First-principles data

Compound  Space group  Case  Theory  Calculated min. direct gap [eV]  measured
ZnGa$_2$S$_4$  #227  -  DFT-HSE06  2.516  -
SrMgOS  #160  at p = 4 GPa  DFT-PBE  2.369  -
InN  -  [1-100] axis strained uniaxially by -0.75%  DFT-HSE06  0.486  unstrained InN (P63mc): band gap 0.7 eV (approximate)
Sb2SeTe2  -  sheet, +1.2% biaxial strain in its plane  DFT-HSE06  1.208  -
hexagonal diamond Si  P63/mmc  -  GFN1-xTB (tight binding)  0.864  Si (crystalline silicon, Fd-3m): smallest direct gap 3.35 eV (E0' transition)
HgInGaTe4  I-4  -  HSE06@PBE  1.177  -
ordered In$_{0.5}$Ga$_{0.25}$Al$_{0.25}$As  #25  -  DFT-r2SCAN  0.750  -
ordered In$_{0.5}$Ga$_{0.5}$N  #156  -  SCAN  0.624  In0.5Ga0.5N (alloy, wurtzite, P63mc): band gap 1.75 eV (film, 295 K, optical absorption)
NaLi$_2$F$_3$  #10  ε$_{biax}$ = +1% in the (010) plane  HSE06@PBE  9.714  -
ordered Hf$_{0.5}$Ti$_{0.5}$SSe  -  two-dimensional structure, uniaxially strained by +1.5% along a shortest lattice vector  DFT-r2SCAN  0.456  -
CuPt-ordered InAlP2  R3m  -  GW (G0W0 from PBEsol)  2.100  Al0.5In0.5P (alloy, F-43m): smallest direct gap 2.69 eV (film, 5 K)
Sc$_2$GeSiO$_7$  #8  ε$_{biax}$ = +1.5% in the (001) plane  DFT-PBEsol  4.537  -
ordered InTe$_{0.5}$Se$_{0.25}$S$_{0.25}$  #156  (0001) biaxial strain, ε$_∥$ = -3%, ε$_⊥$ = 0  HSE06@PBE  0.856  -
ordered Cd$_{0.25}$Zn$_{0.75}$O  #6  [010] axis strained uniaxially by +2%  HSE06@PBE  1.979  Cd0.25Zn0.75O (alloy, P63mc): band gap 2.46 eV (film, near-band-edge luminescence)
ordered Sn$_{0.125}$Ge$_{0.125}$Si$_{0.75}$  #8  ε$_{biax}$ = +0.8% in the (010) plane  PBE0@PBE  1.822  -
ordered In$_{0.25}$Ga$_{0.25}$Al$_{0.5}$N  #8  ε$_{biax}$ = +1.6% in the (001) plane  HSE06@PBE  2.847  -